First-principles data

A sheet of TaMoS2Se2 (+4% uniaxial strain along a shortest lattice vector) was studied in DFT-r2SCAN, where its unit cell dimension a equals 3.475 angstrom, its b-axis lattice constant equals 5.732 angstrom, its mean nearest-neighbour distance equals 2.473 angstrom, its thickness d from the bottommost to the topmost atom equals 3.175 angstrom, its minimum distance from Mo to its nearest neighbors equals 2.416 angstrom and its longest Mo bond length in the first coordination shell equals 2.570 angstrom.
C5H5NO3 (Pnma) (at 4 GPa) was studied in r²SCAN+D3(BJ), where its unit cell dimension a equals 7.052 angstrom, its b-axis lattice constant equals 5.608 angstrom, its unit cell dimension c equals 11.54 angstrom, its mass per unit volume equals 1.851 g/cc, its mean nearest-neighbour distance equals 1.164 angstrom and its minimum distance from C to its nearest neighbors equals 1.079 angstrom. Experimentally, C5H5NO3 (Pnma) has a = 7.254, b = 6.47, c = 12.273 Å (293 K, diffraction, on the paper's own axes).
Within DFT-HSE06, YAuOS (Cmme) (-1% biaxial strain in the (001) plane) is found to have a unit cell dimension a of 5.519 angstrom, a b-axis lattice constant of 5.549 angstrom, a unit cell dimension c of 9.118 angstrom, a mass per unit volume of 7.943 g/cc, a mean nearest-neighbour distance of 2.317 angstrom and a minimum distance from Y to its nearest neighbors of 2.240 angstrom.
monoclinic Ba2BiTaO6 (+0.75% uniaxial strain along [001]) was studied in DFT-HSE06, where its unit cell dimension a equals 10.45 angstrom, its b-axis lattice constant equals 6.016 angstrom, its unit cell dimension c equals 6.138 angstrom, its mass per unit volume equals 8.040 g/cc, its mean nearest-neighbour distance equals 2.170 angstrom and its minimum distance from Ta to its nearest neighbors equals 1.993 angstrom.